Within PET-OMat-S (machine-learned potential), MnIrGa (I4mm, no. 107) (remark: not the ground state) is found to have an elastic stiffness constant C44 of 85.43 GPa, a Poisson's ratio (Hill) of 0.325, a longitudinal wave speed cL in a polycrystal of 5.056 km/s, a transverse wave speed cT in a polycrystalline solid of 2.576 km/s and a Debye temperature from elastic constants of 363.3 K.

Within DFT (r2SCAN), PbHg4Se5 (Imm2) is found to have a hole effective mass mh* harmonically averaged over directions of 1.793 m0.

BeHg3Se2Te2 (Pmm2, no. 25) was studied in PET-OMat-S+D3(BJ) (machine-learned potential) (remark: without LO-TO splitting), where its highest optical phonon frequency at Γ equals 434 cm⁻¹.

Ag2ZnGeS4 (Pc) was studied in hybrid DFT (HSE06), where its computed band gap equals 2.29 eV. In the lab, Ag2ZnGeS4 (tetragonal, I-42m) shows a band gap of 2.5 eV.

Within optB88-vdW, Nb2PtPd (P4/mmm, no. 123) is found to have a mean atomic volume of 16.4 Å3/atom.

Within PET-MAD-S 1.6+D3(BJ) (machine-learned potential), Cs2PbH4 (I4/mmm, no. 139) (remark: without LO-TO splitting) is found to have a highest optical phonon frequency at Γ of 987 cm⁻¹.

Cd2Hg2ZnS5 (Imm2, no. 44) was studied in Stillinger-Weber (force field), where its mean atomic volume equals 23.8 Å3/atom.

SrPdCd (P-6m2, no. 187) was studied in WC (remark: doubtful), where its average Fermi velocity equals 6.370 10⁵ m/s.

Y2IrSi (Amm2, no. 38) was studied in DFT (r2SCAN), where its a equals 3.935 Å, its b-axis length equals 4.200 Å, its c-axis lattice parameter equals 10.64 Å, its density equals 7.516 g/cm3 and its mean nearest-neighbour distance equals 2.722 Å.

Within MACE-MPA-0 (machine-learned potential), ZrVNi2Ge4 (P4mm, no. 99) is found to have a lowest q = 0 optical phonon frequency ν_opt (minus sign if imaginary) of 87.05 cm⁻¹.

Within DFT (r2SCAN), K2Ti2F4Br3Cl (I4mm) is found to have an E_form of -2.69 eV atom⁻¹.

Within PET-OMAD-S (machine-learned potential), CaAl2SiSn (P3m1, no. 156) is found to have an E_form of -0.25 eV atom⁻¹.

Sn2Ge3SiN8 (R3m, no. 160) (-1.5% uniaxial strain along [0001]) was studied in hybrid DFT (HSE06), where its computed band gap equals 2.93 eV.

Within MS0, Ta4CN (I-4m2, no. 119) is found to have a mean atomic volume of 13.4 Å3/atom.

CoCu2 (C2/m, no. 12) was studied in DFT (PBEsol), where its average distance from the Co site to its 12 nearest neighbors equals 2.496 Å.

Within hybrid DFT (HSE06), triclinic CaGe2O5 (+1% biaxial strain in the (100) plane) (remark: without LO-TO splitting) is found to have a highest optical phonon frequency at Γ of 870 cm⁻¹.

Within PET-OMAD-S (machine-learned potential), Mg3RhCu2 (P4/mmm, no. 123) is found to have an E_form of -0.20 eV atom⁻¹.

ZnMg3S3Se (R3m, no. 160) (+0.5% biaxial strain in the (11-20) plane) was studied in DFT (PBEsol), where its mean atomic volume equals 22.6 Å3/atom.

NbFeNiIn (Imm2, no. 44) was studied in hybrid DFT (HSE06), where its computed band gap equals 0.00 eV.

Within AM05, Sc2HfTe4 (Cmmm, no. 65) is found to have a computed band gap of 0.00 eV.

ScTe (P63/mmc) (+1.6% biaxial strain in the (0001) plane) was studied in DFT (r2SCAN), where its mean atomic volume equals 25.8 Å3/atom. Experiment gives unstrained ScTe (P63/mmc) a volume of 24.71 Å³/atom (293 K, diffraction).

BaSrMgAs2 (Cmc21, no. 36) was studied in DFT (r2SCAN), where its lowest q = 0 optical phonon frequency ν_opt (minus sign if imaginary) equals 62.72 cm⁻¹, its average κL at 300 K equals 2.341 W m-1 K-1 and its directionally averaged lattice thermal conductivity at 300 K without isotope scattering equals 2.354 W m-1 K-1.

BaMgGe (Pnma) was studied in SevenNet-0 (machine-learned potential), where its mean atomic volume equals 29.5 Å3/atom. As measured, BaMgGe (P4/nmm) has a volume of 28.42 Å³/atom (diffraction).

HfTaRh2 (P-1) was studied in hybrid DFT (HSE06) (remark: doubtful: the cell and its end members may not have kept one structure), where its E_mix (ref. TaRh and HfRh, both P21/m) equals 16.60 meV atom⁻¹.